Simulation summary

Compound  Symmetry  experiment  Theory  Remark  Result
LiBaBe3F9  R3  -  r²SCAN  -  net moment 0.00 μB/atom
NaMn$_3$Nb$_4$O$_{12}$  Im-3, No. 204  -  PBE+U  the magnetic order is undecided  net moment 0.71 μB/atom
fergusonite yttrium orthotantalate  C2/c, No. 15  -  r²SCAN  -  bulk modulus 163 GPa
Li$_2$CdSnS$_4$  Pmn2$_1$, No. 31  -  HSE06 with spin-orbit coupling  -  excess of the least direct gap over the band gap by HSE06 with spin-orbit coupling 0.00 eV; narrowing of HSE06's band gap by spin-orbit coupling 0.02 eV
C$_4$O$_2$S$_4$  P2$_1$/c, No. 14  volume 17.27 Å³/atom (293 K, diffraction)  HSE06+D3  -  volume 16.5 Å³/atom
beta-bismuth(I) iodide  -  -  r²SCAN+rVV10  -  net moment 0.00 μB/atom
Sr$_2$VO(AsO$_4$)$_2$  Cc, No. 9  -  r²SCAN+U  the magnetic order is undecided  largest atomic moment 0.74 μB; magnetisation 0.06 T; lead of parallel spins over the best other order 0.0 meV per magnetic atom
Th$_3$Co$_4$Si$_4$  Immm, No. 71  -  GGA-PBE  -  energy of formation -0.75 eV/atom
AgNiF$_3$  C2/m, No. 12  -  r²SCAN+U  -  energy of formation -1.81 eV/atom
K2Cd2O3  P21/c  -  HSE  -  computed least direct gap 1.93 eV
BeIn$_2$S$_4$  Fd-3m, No. 227  -  r²SCAN  -  electronic permittivity by r2SCAN 6.42
Mn$_2$Fe$_3$Ti$_3$O$_{12}$  P1, No. 1  -  r²SCAN+U  -  largest atomic moment 4.11 μB; magnetisation 0.77 T; lead of parallel spins over the best other order -81.8 meV per magnetic atom
Li$_6$Mg$_3$Bi$_4$  R3m, No. 160  -  r²SCAN  -  net moment 0.00 μB/atom
SnNb$_3$S$_6$  P6$_3$/mcm, No. 193  -  r²SCAN  -  computed band gap 0.00 eV
Rb$_2$OsNbO$_6$  P-6m2, No. 187  -  r²SCAN  -  volume 14.4 Å³/atom
Mn$_7$O$_8$  P-42m, No. 111  -  r²SCAN+U  -  net moment 0.20 μB/atom